1. Nb-Co-Al compound NbCo₂Al in No. 123, (110) surface, film 4.0 angstroms in thickness: GGA-PBE work function 4.16 eV
2. Sn₂GeSi₅ in No. 160, phosphorus-on-silicon substitution (site 5 of 5), 1-in-20 replacement: GGA-PBE theoretical gap between filled and empty levels 0.000 eV
3. zircon-type lutetium phosphate in No. 141, neutral lutetium monovacancy, supercell size: 36 atoms: TPSS net spin moment of the cell 3 μB, largest spin moment on one atom 0.332 μB
4. tantalum niobium phosphide (TaNbP₂) in No. 187: GGA-PBE lattice constant a 3.322 Å, lattice constant c 6.683 Å
5. Mg2CdZnO4 in C2/m, N substituting for O (next to 1 Cd, 3 Mg and 2 Zn), 25% N: GGA-PBE (remark: doubtful: the moment doesn't fit the electron count, so bands are partly filled on this k-mesh) net spin moment of the cell 0.750 μB, largest spin moment on one atom 0.180 μB
6. hafnium titanium tin sulfide (HfTiSn₂S₈) in No. 156, neutral sulfur-on-tin antisite (site 2 of 2), 36-atom host supercell, chemical potentials taken from the elemental phases: LDA (remark: doubtful: it includes the strain energy of another functional's geometry) formation energy 1.98 eV
7. magnesium cadmium selenide (MgCdSe₂) in No. 31, (110) surface, film 7.6 angstroms in thickness: HSE06@PBE theoretical band gap 1.87 eV
8. orthorhombic Ca₃NAs: GGA-PBEsol volume 21.0 Å³ per atom [lab value: volume = 21.59 Å³/atom (diffraction)]
9. β-tin nitride: r²SCAN mean electron effective mass 0.11 electron masses
10. mercury zinc telluride (HgZnTe₂) in No. 160, (112̄0) surface, film 8.9 angstroms in thickness: PBE+D3(BJ) electron affinity 3.87 eV
11. sodium lanthanum lutetium oxide (Na₂LaLuO₄) in No. 119: GGA-PBE density 6.011 g/cm³, mean distance to the nearest neighbour 2.295 Å, lattice constant a 4.662 Å, lattice constant c 10.78 Å, mean distance from La to its 6 nearest neighbours 2.419 Å, mean distance from Lu to its 6 nearest neighbours 2.290 Å
12. indium gallium sulfide (InGaS₂) in No. 160, sheet, N = 2 layers: LDA mean electron effective mass 0.19 electron masses
13. wolframite-type zinc tungstate(001) surface, film 10.0 angstroms in thickness: GGA-PBE mean distance to the nearest neighbour 1.829 Å, distance between the film's outermost nuclei 9.596 Å, shortest distance between two atoms 1.780 Å
14. WTi2VO8 in C222: GGA-PBEsol formation energy -2.65 eV per atom
15. cadmium mercury telluride (CdHgTe₂) in No. 115: LDA (remark: doubtful: it includes the strain energy of another functional's geometry) energy of mixing from CdTe and HgTe in the F-43m structure 4.594 meV/atom
16. silver bifluoride in No. 166, neutral silver monovacancy, supercell size: 52 atoms: PBE0 (remark: doubtful: the k-mesh, or the interpolation on it, may be too coarse) theoretical widest gap near the Fermi level 3.584 eV, theoretical gap between filled and empty levels 0.932 eV